Benchmark for wurtzite-derived Zn3MoN4

Volume: calculated: DFT (r2SCAN) 12.1 Å³/atom; DFT (PBEsol) 11.95 Å³/atom; HISS 12 Å³/atom; r2SCAN+D4 11.97 Å³/atom; r2SCANh 12.06 Å³/atom; PET-OMat-S (machine-learned potential) 12.48 Å³/atom; AFQMC on the volume (with the RPA's size correction) 12.3 Å³/atom; r2SCAN+SOC 12.09 Å³/atom; DFT (PBE) 12.44 Å³/atom; hybrid DFT (HSE06) 12.19 Å³/atom; vdW-DF-cx 12.23 Å³/atom; WC 12.13 Å³/atom; rev-vdW-DF2 12.43 Å³/atom; PET-OMAD-S (machine-learned potential) 11.99 Å³/atom | lab: 12.33 Å³/atom (295 K, diffraction)